First-principles data

| crystal | symmetry | theory | remark | result | experiment |
|---|---|---|---|---|---|
| CrAl3 | Pm-3m, #221 | DFT (r2SCAN) | - | maximum magnetic moment on an individual atom 2.91 μ_B; volume magnetization μ0M 0.57 T; absolute DOS spin polarization at EF 4 %; energetic preference for ferromagnetism over the lowest-lying alternative ordering 75 meV per magnetic atom | - |
| perovskite CaIrO3 | - | DFT (r2SCAN) | - | maximum magnetic moment on an individual atom 0.46 μ_B; volume magnetization μ0M 0.20 T; absolute DOS spin polarization at EF 82 %; energetic preference for ferromagnetism over the lowest-lying alternative ordering 15 meV per magnetic atom | CaIrO3 (Cmcm): saturation moment per atom 0.008 μB (polycrystal, 5 K, SQUID magnetometry) |
| NiSnBr6 | P-31c | r²SCAN+rVV10 | - | maximum magnetic moment on an individual atom 1.54 μ_B; volume magnetization μ0M 0.00 T; energetic preference for ferromagnetism over the lowest-lying alternative ordering -3 meV per magnetic atom | - |
| CaP | Fm-3m, #225 | DFT (r2SCAN) | the magnetic order is undecided | maximum magnetic moment on an individual atom 0.38 μ_B; volume magnetization μ0M 0.00 T; absolute DOS spin polarization at EF 0.00 %; energetic preference for ferromagnetism over the lowest-lying alternative ordering -2 meV per magnetic atom | - |
| TaFe4Ir | P3m1, #156 | DFT (r2SCAN) | - | maximum magnetic moment on an individual atom 3.07 μ_B; volume magnetization μ0M 1.50 T; absolute DOS spin polarization at EF 19 %; energetic preference for ferromagnetism over the lowest-lying alternative ordering 95 meV per magnetic atom | - |
| TbFe6Sn6 | Cmcm, #63 | DFT (r2SCAN) | 4f moments left out; the magnetic order is undecided | maximum magnetic moment on an individual atom 2.73 μ_B; volume magnetization μ0M 0.00 T; absolute DOS spin polarization at EF 0.00 %; energetic preference for ferromagnetism over the lowest-lying alternative ordering -2 meV per magnetic atom | - |
| Ti3Cu4Ga4 | Immm, #71 | DFT (r2SCAN) | - | maximum magnetic moment on an individual atom 0.51 μ_B; volume magnetization μ0M 0.00 T; absolute DOS spin polarization at EF 0.00 %; energetic preference for ferromagnetism over the lowest-lying alternative ordering -10 meV per magnetic atom | - |
| pyroxene CaCoGe2O6 | - | r²SCAN+U | - | maximum magnetic moment on an individual atom 2.62 μ_B; volume magnetization μ0M 0.00 T; energetic preference for ferromagnetism over the lowest-lying alternative ordering -3 meV per magnetic atom | ordered moment 3.28 μB (for Co, 1.4 K, neutron powder diffraction) |
| Sc7BCl12 | R3 | DFT (r2SCAN) | - | maximum magnetic moment on an individual atom 0.32 μ_B; volume magnetization μ0M 0.00 T | - |
| Sr2CuMnO3S | P4/nmm, #129 | DFT (r2SCAN) | the magnetic order is undecided | maximum magnetic moment on an individual atom 3.24 μ_B; volume magnetization μ0M 0.40 T; absolute DOS spin polarization at EF 78 %; energetic preference for ferromagnetism over the lowest-lying alternative ordering 0.0 meV per magnetic atom | ordered moment 2.83 μB (for Mn, neutron powder diffraction) |
| CuNi2SeO6 | P1, #1 | r²SCAN+U | - | maximum magnetic moment on an individual atom 1.67 μ_B; volume magnetization μ0M 0.00 T; energetic preference for ferromagnetism over the lowest-lying alternative ordering -21 meV per magnetic atom | - |
| Cr5Se6S2 | P-3m1, #164 | DFT (r2SCAN) | - | maximum magnetic moment on an individual atom 2.80 μ_B; volume magnetization μ0M 0.37 T; absolute DOS spin polarization at EF 74 %; energetic preference for ferromagnetism over the lowest-lying alternative ordering -12 meV per magnetic atom | - |
| ScMoGe | P-62m, #189 | DFT (r2SCAN) | the magnetic order is undecided | maximum magnetic moment on an individual atom 0.65 μ_B; volume magnetization μ0M 0.17 T; absolute DOS spin polarization at EF 20 %; energetic preference for ferromagnetism over the lowest-lying alternative ordering 3 meV per magnetic atom | - |
| Mn3FeRh2As3 | Amm2, #38 | DFT (r2SCAN) | - | maximum magnetic moment on an individual atom 3.99 μ_B; volume magnetization μ0M 0.81 T; absolute DOS spin polarization at EF 12 %; energetic preference for ferromagnetism over the lowest-lying alternative ordering -5 meV per magnetic atom | - |
| Zr3TiZn4 | P4/mmm | DFT (r2SCAN) | the magnetic order is undecided | maximum magnetic moment on an individual atom 0.36 μ_B; volume magnetization μ0M 0.00 T; absolute DOS spin polarization at EF 0.00 %; energetic preference for ferromagnetism over the lowest-lying alternative ordering -1 meV per magnetic atom | - |
| Fe2(PO4)Cl | C2/c, #15 | r²SCAN+U | the magnetic order is undecided | maximum magnetic moment on an individual atom 3.44 μ_B; volume magnetization μ0M 0.21 T; energetic preference for ferromagnetism over the lowest-lying alternative ordering -13 meV per magnetic atom | - |
| calcite-type VBO3 | R-3c, #167 | r²SCAN+U+rVV10 | - | maximum magnetic moment on an individual atom 1.60 μ_B; volume magnetization μ0M 0.52 T; energetic preference for ferromagnetism over the lowest-lying alternative ordering 7 meV per magnetic atom | saturation moment per atom 0.362 μB (single crystal, static magnetisation) |
| Fe2MnGa | P4/mmm | DFT (r2SCAN) | - | maximum magnetic moment on an individual atom 3.16 μ_B; volume magnetization μ0M 1.88 T; absolute DOS spin polarization at EF 68 %; energetic preference for ferromagnetism over the lowest-lying alternative ordering 29 meV per magnetic atom | - |
| Heusler Ni2MnSb | Fm-3m | DFT (r2SCAN) | - | maximum magnetic moment on an individual atom 3.86 μ_B; volume magnetization μ0M 0.92 T; absolute DOS spin polarization at EF 20 %; energetic preference for ferromagnetism over the lowest-lying alternative ordering 8 meV per magnetic atom | saturation moment per atom 0.88 μB (L2_1) |
| Mn(SeO3)2 | P21/c, #14 | DFT (r2SCAN) | - | maximum magnetic moment on an individual atom 2.48 μ_B; volume magnetization μ0M 0.00 T; energetic preference for ferromagnetism over the lowest-lying alternative ordering -1 meV per magnetic atom | - |
| TlCu2O2 | Imma, #74 | DFT (r2SCAN) | - | maximum magnetic moment on an individual atom 0.58 μ_B; volume magnetization μ0M 0.00 T; energetic preference for ferromagnetism over the lowest-lying alternative ordering -6 meV per magnetic atom | - |
| MnFe5 | Amm2, #38 | DFT (r2SCAN) | - | maximum magnetic moment on an individual atom 3.54 μ_B; volume magnetization μ0M 2.73 T; absolute DOS spin polarization at EF 61 %; energetic preference for ferromagnetism over the lowest-lying alternative ordering 25 meV per magnetic atom | - |
| MnInAlS4 | R3m, #160 | r²SCAN+rVV10 | - | maximum magnetic moment on an individual atom 4.32 μ_B; volume magnetization μ0M 0.00 T; energetic preference for ferromagnetism over the lowest-lying alternative ordering -13 meV per magnetic atom | - |
| Ho2Mn2O7 pyrochlore | - | r²SCAN+U | 4f moments left out | maximum magnetic moment on an individual atom 2.70 μ_B; volume magnetization μ0M 0.58 T; energetic preference for ferromagnetism over the lowest-lying alternative ordering 5 meV per magnetic atom | saturation moment per atom 1.127 μB (powder, SQUID saturation magnetisation at 5 K) |
| Li4Co3Sb5O16 | Cm, #8 | r²SCAN+U+rVV10 | - | maximum magnetic moment on an individual atom 2.60 μ_B; volume magnetization μ0M 0.00 T; energetic preference for ferromagnetism over the lowest-lying alternative ordering -3 meV per magnetic atom | - |
| GdZnIn2 | C2/m, #12 | DFT (r2SCAN) | the magnetic order is undecided | maximum magnetic moment on an individual atom 7.22 μ_B; volume magnetization μ0M 0.00 T; absolute DOS spin polarization at EF 0.00 %; energetic preference for ferromagnetism over the lowest-lying alternative ordering -1 meV per magnetic atom | - |
| Cr2GaC | P63/mmc, #194 | DFT (r2SCAN) | - | maximum magnetic moment on an individual atom 1.84 μ_B; volume magnetization μ0M 0.00 T; absolute DOS spin polarization at EF 0.00 %; energetic preference for ferromagnetism over the lowest-lying alternative ordering -102 meV per magnetic atom | - |
| RbO3 | P21, #4 | r²SCAN+rVV10 | the magnetic order is undecided | maximum magnetic moment on an individual atom 0.29 μ_B; volume magnetization μ0M 0.00 T; energetic preference for ferromagnetism over the lowest-lying alternative ordering -1 meV per magnetic atom | - |
| CaLa2CoO6 | R-3, #148 | r²SCAN+U | the magnetic order is undecided | maximum magnetic moment on an individual atom 1.01 μ_B; volume magnetization μ0M 0.09 T; energetic preference for ferromagnetism over the lowest-lying alternative ordering 0.0 meV per magnetic atom | - |
| Mg2CoTa2O8 | C2/c, #15 | r²SCAN+U | the magnetic order is undecided | maximum magnetic moment on an individual atom 2.62 μ_B; volume magnetization μ0M 0.24 T; energetic preference for ferromagnetism over the lowest-lying alternative ordering 0.0 meV per magnetic atom | - |
| Ni2V2O7 | P21/c, #14 | DFT (r2SCAN) | - | maximum magnetic moment on an individual atom 1.61 μ_B; volume magnetization μ0M 0.00 T; energetic preference for ferromagnetism over the lowest-lying alternative ordering -6 meV per magnetic atom | - |
| Ba2CrNbO6 | P63/mmc, #194 | DFT (r2SCAN) | - | maximum magnetic moment on an individual atom 2.27 μ_B; volume magnetization μ0M 0.00 T; energetic preference for ferromagnetism over the lowest-lying alternative ordering -81 meV per magnetic atom | - |